| Formula | Symmetry | Case | Method | Cell volume per atom [Å^3/atom] | experiment |
|---|---|---|---|---|---|
| Mn2BO4 | Pnma | - | r2SCANh | 9.8 | - |
| Ni4FeO5 (nickel iron oxide) | I4/m | - | r2SCAN+U | 9.4 | - |
| Ru2P2S | P21/c | - | r2SCAN+rVV10 | 14.4 | - |
| Zn3O2 (zinc oxide) | P-4m2 | - | r²SCAN | 12.4 | - |
| Heusler ScPt2Sn | - | - | r²SCAN | 17.7 | volume 17.28 Å³/atom (diffraction) |
| Rh4O3 (rhodium oxide) | Pmmm | - | r²SCAN | 11.6 | - |
| Zr2Ni6Al5 | Pm-3 | - | r²SCAN | 13.5 | - |
| HgMnF4 | I41md | - | r2SCAN+U | 14.8 | - |
| BaAlO2(O2) | P1 | - | r²SCAN | 15.6 | - |
| Ba2Hf7O16 (barium hafnium oxide) | R-3 | - | r²SCAN | 12.9 | - |
| lammerite (Cu3(AsO4)2) | P21/c | - | r2SCAN+U | 11.1 | volume 11.85 Å³/atom (diffraction) |
| Co3B7O13Br | Cc | - | r²SCAN | 9.2 | Co3B7O13Br (Pca21): volume 9.26 Å³/atom (diffraction) |
| ZnFe5O8 (zinc iron oxide) | F-43m | - | r2SCAN+U | 10.9 | - |
| β-sodium borohydride | P42/nmc | - | r²SCAN | 8.9 | - |
| Ag3InI4 | Cm | no spin | r2SCAN+rVV10 | 36.9 | - |
| KBa2RuNb2O9 | P63/mmc | - | r²SCAN | 13.4 | - |